With PBEsol, we obtain for intermetallic WCuAl2 (space group I4/mmm, tetragonal) (remark: without LO-TO splitting) a top zone-centre optical mode of 385 cm^-1.
With r2SCAN, we obtain for awaruite (Ni3Fe) a DOS near EF (about ±0.2 eV) of 0.589 states/eV per atom, an avg. Fermi velocity vF of 3.892 10⁵ m/s, a spin polarization around the Fermi energy of -55.35 % and a maximum site-projected spin moment of 3.212 μB. Experimentally, Ni3Fe (Pm-3m) has an ordered moment of 2.99 μB (Cu3Au type, for Fe, ordered state).
With evGW@r2SCAN, we obtain for Mg3HgS4 (magnesium mercury sulfide) (space group P-43m, cubic) (at a pressure of 4 GPa) a theoretical electronic band gap of 4.06 eV.
Calculations on F1 In1 O3 Se1 (space group P2_1/m, monoclinic) with HSE06 yield an a-axis lattice constant of 4.250 angstrom, a unit-cell edge length b of 6.765 angstrom, a length of lattice vector c of 6.326 angstrom, a ρ of 4.785 g cm⁻³, an avg. NN distance rNN of 1.830 angstrom and a lattice parameter β (conventional cell) of 95.65 deg.
With r2SCAN+rVV10, we obtain for C2 Fe1 N2 S1 Se1 (space group Cm, monoclinic) (remark: not the ground state) an E_f of 0.14 eV/atom.
With MACE-MPA-0 (machine-learned potential), we obtain for intermetallic CaMg2Pd3 (space group P4/mmm, tetragonal) a bulk modulus B0 of 72 GPa.
Calculations on Al6 As1 P3 Sb2 (space group P1, triclinic) with r2SCAN yield a volume of 23.6 Å³/atom.
With r2SCAN, we obtain for Hg2 S1 Se3 Zn2 (space group C2, monoclinic) a volume of 25.0 Å³/atom.
Calculations on intermetallic LiVOsSn (space group F-43m, cubic) with r2SCAN yield a theoretical min. direct gap of 0.983 eV.
Calculations on Au2 Bi1 Ge2 Sb1 (space group Pm, monoclinic) (uniaxial [001] strain of +1%, laterally clamped) with r2SCAN (remark: without LO-TO splitting) yield a top zone-centre optical mode of 145 cm^-1.
Calculations on Cd3Hg2Zn3S8 (cadmium mercury zinc sulfide) (space group P3m1, trigonal) with Stillinger-Weber (force field) yield a volume of 22.9 Å³/atom.
With mBEEF, we obtain for silver thioaluminate (space group P6_3/mmc, hexagonal) a volume of 19.8 Å³/atom. In the lab, AgAlS2 (P3m1) shows a volume of 18.14 Å³/atom (diffraction).
Calculations on CdHgMn2Te4 (cadmium mercury manganese telluride) (space group P3m1, trigonal) (constrained to the CdHgZn2Te4 lattice) with HSE06 yield a total magnetic moment per atom of 1.25 Bohr magnetons per atom.
With LDA, we obtain for As4 Cd2 Si1 Sn1 (space group I-42m, tetragonal) (constrained to the Cd2SnGeAs4 lattice) a theoretical electronic band gap of 0.00 eV.
With evGW@r2SCAN, we obtain for MgZn2Te3 (space group P31m) a theoretical electronic band gap of 2.85 eV.
Calculations on LuCo2Ge2 (space group I4/mmm) (+1.5% uniaxial strain along [001]) with HSE06 yield a minimum optical phonon frequency ω_min at the Γ point (imaginary modes negative) of 105.7 cm^-1.
Calculations on Cd2HgZnS4 (cadmium mercury zinc sulfide) (space group R3m, rhombohedral) (+2% uniaxial deformation along [1-100]) with vdW-DF-C09 yield a volume of 24.0 Å³/atom.
With r2SCAN, we obtain for Ge2 O6 Zr1 (space group P-31m, trigonal) (+4.5% shear deformation between [11-20] and [0001]) a theoretical min. direct gap of 4.172 eV.
Calculations on intermetallic NiPt5Cu4Ga2 (space group C2/m, monoclinic) with PBEsol yield a volume of 13.2 Å³/atom.
Calculations on K3TaSe3S (space group Cm) with r2SCAN+D3(BJ) yield an E_f of -1.35 eV/atom.
With optB88-vdW, we obtain for V2AlC MAX phase (space group P63/mmc) a theoretical electronic band gap of 0.00 eV. Experiment gives it a band gap of 0 eV (MAX phase, a metal, no gap).
With PET-MAD-S 1.6 (machine-learned potential), we obtain for Rb2Li3I5 (rubidium lithium iodide) (space group C2/m, monoclinic) a bulk modulus B0 of 13 GPa.
With r2SCAN, we obtain for As1 Bi1 Ga2 (space group I-42d, tetragonal) a volume of 27.0 Å³/atom.
With WC, we obtain for GaAlBNAs2 (space group Cm) an E_f of -0.24 eV/atom.